Computed values

r²SCAN run on C5GeSi6 (space group P31m, No. 157), uniaxial strain ∥ [11-20]: +3% (remark: doubtful) finished: strain-induced change in total energy = 12.68 meV/atom
SevenNet-0 (machine-learned potential) run on Pb2TiSnO6 (space group Amm2) finished: enthalpy of formation = -1.88 eV per atom
PBEsol run on Ir-Cu compound Ir2Cu (space group P4/mmm, No. 123) finished: elastic stiffness c33 = 212.7 GPa, elastic stiffness c44 = 160.0 GPa
PBE run on Sr2MgIrO6 (strontium magnesium iridium oxide) (space group Fm-3m, No. 225), under biaxial strain of -1% in the (111) plane finished: lattice parameter a = 7.923 Å, ρ = 6.515 g cm⁻³, average nearest-neighbor distance = 2.116 Å, smallest first-neighbour distance of strontium = 2.785 Å, longest Sr–neighbour distance in the first coordination sphere = 2.829 Å, ε⊥ (normal to the (111) plane) = 0.767 %
PBE run on Co-Ni-Al compound CoNiAl2 (space group P4/mmm, No. 123), at 6 GPa finished: near-Fermi-level density of states (DOS, window half-width ≈ 0.2 eV) = 0.576 states/eV per atom, average Fermi velocity = 3.687 10⁵ m/s
HSE06@PBE run on Br6Cs2Se (space group Fm-3m, No. 225), +2.4% uniaxial deformation along [111], cell otherwise fixed finished: calculated lowest direct bandgap = 3.142 eV
r²SCAN run on TiPtSi (titanium platinum silicide) (space group Pnma, No. 62), under biaxial strain of -1.2% in the (100) plane finished: strain-induced change in total energy = 5.201 meV/atom, mean in-plane stress σ∥ (positive = tensile) = -4.658 GPa
HSE06 run on Hf2O8SiZr (space group I-4m2, No. 119), under biaxial strain of +1.5% in the (001) plane finished: calculated lowest direct bandgap = 6.043 eV
r²SCAN+D3(BJ) run on GeSi3O8 (space group P3), at 1.5 GPa finished: me* = 0.61 m₀
SevenNet-0 (machine-learned potential) run on Li-Ni-In compound Li2NiIn (space group F-43m, No. 216), under biaxial strain of -2.4% in the (111) plane finished: strain-induced change in total energy = 4.405 meV/atom, mean in-plane stress σ∥ (positive = tensile) = -1.848 GPa
PBEsol run on Zr2HfO6 (space group Immm) finished: V/N = 10.7 Å³ per atom
PBE run on LiNbS2 (lithium niobium sulfide) (space group P-6m2, No. 187), (0001) plane strained biaxially by -1.5%, remaining dimensions unchanged finished: near-Fermi-level density of states (DOS, window half-width ≈ 0.4 eV) = 0.325 states/eV per atom, strain-induced change in total energy = 4.547 meV/atom, mean in-plane stress σ∥ (positive = tensile) = -3.006 GPa
PBE+D3(BJ) run on CdI2-type PtSe2, under biaxial strain of -4.5% in the (0001) plane finished: near-Fermi-level density of states (DOS, window half-width ≈ 0.2 eV) = 0.229 states/eV per atom, strain-induced change in total energy = 49.66 meV/atom, mean in-plane stress σ∥ (positive = tensile) = -8.721 GPa
PBE0 run on WMoO4 (tungsten molybdenum oxide) (space group P-3m1, No. 164) finished: calculated lowest direct bandgap = 2.646 eV
PBEsol run on Pb2GaNbO6 (lead gallium niobium oxide) (space group Amm2, No. 38) finished: enthalpy of formation = -1.91 eV per atom
PBE run on Cs2MnSnTe4 (cesium manganese tin telluride) (space group Fddd, No. 70), uniaxial strain ∥ [010]: +1.2% finished: V/N = 44.4 Å³ per atom; vs measured: unstrained Cs2MnSnTe4 (Fddd): volume = 41.67 Å³/atom (diffraction)
PBE+D3(BJ) run on In2GaAlS6 (space group R3) finished: calculated lowest direct bandgap = 1.113 eV
MS2 run on SrCaW2S6 (strontium calcium tungsten sulfide) (space group P4/mmm, No. 123) (remark: doubtful) finished: near-Fermi-level density of states (DOS, window half-width ≈ 0.2 eV) = 0.306 states/eV per atom
LAK run on WVN2 (tungsten vanadium nitride) (space group P63/mmc, No. 194), uniaxial strain ∥ [11-20]: +1.2% finished: near-Fermi-level density of states (DOS, window half-width ≈ 0.2 eV) = 0.256 states/eV per atom
LDA run on WMo3Te8 (tungsten molybdenum telluride) (space group Pmm2, No. 25), under biaxial strain of -2% in the (010) plane finished: calculated bandgap energy = 0.72 eV
SevenNet-l3i5 (machine-learned potential) run on AlBa2O6Sb (space group P4/mmm, No. 123) finished: elastic stiffness c44 = 116.6 GPa, Hill-averaged Poisson ratio = 0.210, polycrystalline longitudinal sound velocity = 6.441 km/s, polycrystalline transverse sound velocity = 3.903 km/s, Debye temperature derived from elastic moduli = 542.1 K
PBE run on L12 Ni3Pt, in the PtCu3 lattice finished: average nearest-neighbor distance = 2.637 Å, average distance from the Ni site to its 12 nearest neighbors = 2.637 Å
r²SCAN run on Sn2ZrPtS4Se4, sheet finished: ionization potential = 6.28 eV
Stillinger-Weber (force field) run on CdS4Se2Zn5 (space group P3m1, No. 156) finished: V/N = 21.6 Å³ per atom